Simulation summary

orthorhombic KNb3O4N2 in Amm2
functional: r²SCAN+rVV10
largest site-resolved magnetic moment: 0.30 μ_B
saturation magnetic polarisation Js: 0.15 T
energy gain of the FM state over the most stable alternative spin configuration: 0.0 meV per magnetic atom

tetragonal RbCoF4 in P4/mmm
functional: r²SCAN
largest site-resolved magnetic moment: 3.01 μ_B
saturation magnetic polarisation Js: 0.00 T
energy gain of the FM state over the most stable alternative spin configuration: -175 meV per magnetic atom

LiMoF6 in Fm-3m
functional: r²SCAN
largest site-resolved magnetic moment: 0.52 μ_B
saturation magnetic polarisation Js: 0.10 T
energy gain of the FM state over the most stable alternative spin configuration: 1 meV per magnetic atom

hexagonal CsNbCl3 in P63/mmc
functional: r²SCAN
largest site-resolved magnetic moment: 1.55 μ_B
saturation magnetic polarisation Js: 0.00 T

tetragonal Cu2FeSiS4 in P-4m2
functional: r²SCAN
largest site-resolved magnetic moment: 3.36 μ_B
saturation magnetic polarisation Js: 0.00 T
spin polarization ratio at the Fermi energy (absolute value): 0.0 %
energy gain of the FM state over the most stable alternative spin configuration: -251.8 meV per magnetic atom
experiment: Cu2FeSiS4 (Pmn21): ordered moment 2.9 μB (for Fe, 2 K, neutron powder diffraction)

orthorhombic Cs3FeWO5 in Cmc21
functional: r²SCAN+U
largest site-resolved magnetic moment: 2.56 μ_B
saturation magnetic polarisation Js: 0.00 T
energy gain of the FM state over the most stable alternative spin configuration: -102 meV per magnetic atom

monoclinic Hg2V3F12 in C2/m
functional: r²SCAN+U
remark: the magnetic order is undecided
largest site-resolved magnetic moment: 1.48 μ_B
saturation magnetic polarisation Js: 0.13 T
energy gain of the FM state over the most stable alternative spin configuration: 0.0 meV per magnetic atom

tetragonal TiIrH in P4/mmm
functional: r²SCAN
largest site-resolved magnetic moment: 0.37 μ_B
saturation magnetic polarisation Js: 0.00 T
spin polarization ratio at the Fermi energy (absolute value): 0.0 %
energy gain of the FM state over the most stable alternative spin configuration: -10 meV per magnetic atom

trigonal Mn2H3 in P-3m1
functional: r²SCAN
largest site-resolved magnetic moment: 2.68 μ_B
saturation magnetic polarisation Js: 0.00 T
spin polarization ratio at the Fermi energy (absolute value): 0.0 %
energy gain of the FM state over the most stable alternative spin configuration: -67 meV per magnetic atom

monoclinic Cr2F5 (dichromium pentafluoride) in C2/m
functional: GGA-PBE
largest site-resolved magnetic moment: 2.63 μ_B
saturation magnetic polarisation Js: 0.00 T
energy gain of the FM state over the most stable alternative spin configuration: -105 meV per magnetic atom
experiment: Cr2F5 (C2/c): ordered moment 3.59 μB (for Cr, 2 K, neutron powder diffraction)

tetragonal Mn2FeNi in P4/mmm
functional: r²SCAN
largest site-resolved magnetic moment: 3.59 μ_B
saturation magnetic polarisation Js: 2.50 T
spin polarization ratio at the Fermi energy (absolute value): 51 %
energy gain of the FM state over the most stable alternative spin configuration: 11 meV per magnetic atom

Rb3Mo2Cl9 in R3m
functional: r²SCAN+rVV10
largest site-resolved magnetic moment: 1.65 μ_B
saturation magnetic polarisation Js: 0.00 T

orthorhombic Ti4MoSi2B in Fmmm
functional: r²SCAN
largest site-resolved magnetic moment: 0.15 μ_B
saturation magnetic polarisation Js: 0.06 T
spin polarization ratio at the Fermi energy (absolute value): 9 %
energy gain of the FM state over the most stable alternative spin configuration: 5 meV per magnetic atom

triclinic RbCuCoF7 in P-1
functional: r²SCAN+U
largest site-resolved magnetic moment: 3.04 μ_B
saturation magnetic polarisation Js: 0.17 T

tetragonal MnOF in P41212
functional: r²SCAN+U
largest site-resolved magnetic moment: 3.41 μ_B
saturation magnetic polarisation Js: 1.44 T

CuSeO3 in P4/nmm
functional: r²SCAN+rVV10
largest site-resolved magnetic moment: 0.41 μ_B
saturation magnetic polarisation Js: 0.00 T
spin polarization ratio at the Fermi energy (absolute value): 0.0 %
energy gain of the FM state over the most stable alternative spin configuration: -33.9 meV per magnetic atom
experiment: CuSeO3 (Pnma): saturation moment per atom 0.16 μB (powder, SQUID magnetometry in 1 T); CuSeO3 (monoclinic, P21/c): ordered moment 0.46 μB (for Cu, 1.5 K, neutron diffraction)

triclinic AgPdF6 in P-1
functional: GGA-PBE
largest site-resolved magnetic moment: 0.45 μ_B
saturation magnetic polarisation Js: 0.00 T
energy gain of the FM state over the most stable alternative spin configuration: -1 meV per magnetic atom

spinel CuCr2Te4
functional: r²SCAN+rVV10
largest site-resolved magnetic moment: 3.07 μ_B
saturation magnetic polarisation Js: 0.37 T
spin polarization ratio at the Fermi energy (absolute value): 39 %
energy gain of the FM state over the most stable alternative spin configuration: 37 meV per magnetic atom
experiment: ordered moment 3.1118 μB (spinel, for Cr, 4.2 K, B site), saturation moment per atom 0.704 μB (spinel, 4 K)

rhombohedral Ni5W2O12 in R-3
functional: r²SCAN+U
largest site-resolved magnetic moment: 1.69 μ_B
saturation magnetic polarisation Js: 0.00 T
spin polarization ratio at the Fermi energy (absolute value): 0.0 %
energy gain of the FM state over the most stable alternative spin configuration: -5 meV per magnetic atom

tetragonal Ce2In4GaBi in I4/mmm
functional: r²SCAN
largest site-resolved magnetic moment: 0.98 μ_B
saturation magnetic polarisation Js: 0.00 T
spin polarization ratio at the Fermi energy (absolute value): 0.0 %
energy gain of the FM state over the most stable alternative spin configuration: -44.1 meV per magnetic atom

tetragonal Sr11Re4O24 in I41/a
functional: r²SCAN
remark: the magnetic order is undecided
largest site-resolved magnetic moment: 0.39 μ_B
saturation magnetic polarisation Js: 0.04 T

orthorhombic LiMg5NiCrO8 in Immm
functional: r²SCAN+rVV10
largest site-resolved magnetic moment: 2.51 μ_B
saturation magnetic polarisation Js: 0.41 T
energy gain of the FM state over the most stable alternative spin configuration: 23 meV per magnetic atom

trigonal NaNiInF6 in P321
functional: r²SCAN+U
remark: the magnetic order is undecided
largest site-resolved magnetic moment: 1.77 μ_B
saturation magnetic polarisation Js: 0.07 T
energy gain of the FM state over the most stable alternative spin configuration: -1 meV per magnetic atom

rhombohedral Cu2Ni3O5 in R-3m
functional: r²SCAN
largest site-resolved magnetic moment: 1.57 μ_B
saturation magnetic polarisation Js: 0.00 T
spin polarization ratio at the Fermi energy (absolute value): 100 %
energy gain of the FM state over the most stable alternative spin configuration: -60 meV per magnetic atom